First-principles data

Formula & Space group & Theory & Cell volume per atom [A^3/atom] & measured \\
\hline
Bi2 H1 O4 Y1 & P4/mmm & r²SCAN & 15.8 & - \\
Bi1 Cl6 Tl1 & C2/m & vdW-DF3-opt2 & 28.3 & - \\
Ge1 Hg1 Mg1 S4 & I-4 & r2SCAN+rVV10 & 22.9 & - \\
Cs3 F6 Ir1 & P-1 & r²SCAN & 21.0 & - \\
Ag1 Pt1 & Fd-3m & r²SCAN & 16.0 & - \\
CaYAlO4 & I4mm & r²SCAN & 11.2 & - \\
cubic ZrOS & - & r²SCAN & 15.6 & volume 15.40 Å³/atom (diffraction) \\
chalcopyrite In$_{0.5}$Ga$_{0.5}$P & - & r2SCAN+rVV10 & 22.6 & - \\
I1 In1 O6 Zn1 & P4$_{2}$nm & r2SCAN+rVV10 & 11.6 & - \\
Cd1 Sm1 Sn1 & I4/mmm & r²SCAN & 26.2 & - \\
LiZn2AlSe4 & I-4 & r²SCAN & 22.7 & - \\
K2TaAsO6 & Fm-3m & r²SCAN & 11.4 & - \\
Zn2SbI & I-42d & r2SCAN+D4 & 30.5 & - \\
wurtzite CuI & P63mc & r2SCAN+rVV10 & 26.7 & volume 28.51 Å³/atom (diffraction) \\
Au1 Zr2 & I4/mmm & r²SCAN & 21.1 & volume 20.52 Å³/atom (diffraction) \\
PtBi2 & P-3m1 & r²SCAN & 27.5 & PtBi2 (Pa-3): volume 25.09 Å³/atom (diffraction) \\
Cs7Li2Si2O8 & P-1 & GGA-PBE & 35.0 & - \\
K1 Lu1 S2 & R-3m & r2SCAN+rVV10 & 24.4 & volume 24.61 Å³/atom (301 K, diffraction) \\
RbBiSc2O6 & R-3 & r²SCAN & 18.2 & - \\
H6 Ru1 Yb2 & Fm-3m & r2SCAN+rVV10 & 9.9 & - \\
Ge1 Y1 Zr1 & I4/mmm & r2SCAN+rVV10 & 22.7 & - \\
α-quartz-type GaAsO$_{4}$ & P3$_{1}$21 & r²SCAN & 13.7 & volume 13.63 Å³/atom (293 K, diffraction) \\
Ca1 Pd2 Y1 & R3 & r²SCAN & 23.4 & - \\
orthorhombic PbCl$_{2}$ & - & r2SCAN+rVV10 & 26.1 & volume 25.91 Å³/atom (diffraction) \\
B6 La1 & Pm-3m & GGA-PBEsol & 10.1 & volume 10.26 Å³/atom (diffraction) \\
Al1 F6 Tl3 & I4/m & r2SCAN+rVV10 & 16.8 & - \\
Ba2 H1 Pt2 & Immm & r²SCAN & 27.8 & - \\
Cu1 La1 Sb2 & P4/nmm & r²SCAN & 25.1 & - \\
TcRh & P-6m2 & r2SCAN+rVV10 & 13.7 & - \\
As1 B4 V3 & P-6m2 & r²SCAN & 9.4 & - \\
Ag1 S2 Sc1 & Cm & r²SCAN & 19.6 & - \\
CrICl & Pmmn & r2SCAN+rVV10 & 29.0 & - \\